coesite-type BeF2 (C2/c, no. 15) was studied in HSE, where its formation energy from the elements equals -3.4 eV per atom. In the lab, BeF2 (phase not stated) shows a formation enthalpy of -1026.8 kJ/mol (298 K).
Ca2NiSi2 (C2/m) was studied in GGA-PBE, where its volume per atom equals 20 Å³ per atom.
Within r²SCAN, LiGd2MoO6 (P-1, no. 2) is found to have a theoretical density of 6.60 g/cm^3, an energy above the lowest-energy combination of other phases of 61 meV/atom and a cohesive energy (E_coh) of 6.20 eV per atom.
ReF4 (I4/mmm, no. 139) was studied in r2SCAN+rVV10, where its maximum atomic magnetic moment μ_max equals 1.33 Bohr magnetons, its μ0M equals 0.00 T and its energetic preference for ferromagnetism over the lowest-lying alternative ordering equals -178.8 meV per magnetic atom.
Within GGA-PBE, BeTe (F-43m, no. 216) is found to have a total magnetic moment per atom of 0.0 μ_B/atom.
Within r²SCAN, Li3AuSe2 (Ibam, no. 72) is found to have a theoretical density of 5.33 g/cm^3, an energy above the lowest-energy combination of other phases of 2 meV/atom and a cohesive energy (E_coh) of 3.29 eV per atom.
Within r²SCAN, La3Ac2Sb3As (P63/mcm) is found to have a formation energy from the elements of -1.4 eV per atom.
Co2As2O7 (Cm, no. 8) was studied in r2SCAN+U, where its volume per atom equals 12 Å³ per atom. When Co2As2O7 (P-1) is measured, the volume is 11.81 Å³/atom (295 K, diffraction).
Within r²SCAN, Ba2Co2O5 (Cc, no. 9) is found to have a maximum atomic magnetic moment μ_max of 2.64 Bohr magnetons, a μ0M of 0.00 T and an energetic preference for ferromagnetism over the lowest-lying alternative ordering of -218 meV per magnetic atom.
Ti5Sn2S12 (P2/m) was studied in GGA-PBEsol, where its theoretical density equals 3.67 g/cm^3 and its density of states at the Fermi energy equals 0.06 per eV per atom.
Within r²SCAN, Ca3In2Te4 (R-3m) is found to have a volume per atom of 34 Å³ per atom.
TiWFe2B2 (P-62m) was studied in r²SCAN, where its theoretical density equals 9.76 g/cm^3, its energy above the lowest-energy combination of other phases equals 85 meV/atom, its cohesive energy (E_coh) equals 6.20 eV per atom and its density of states at the Fermi energy equals 0.41 per eV per atom.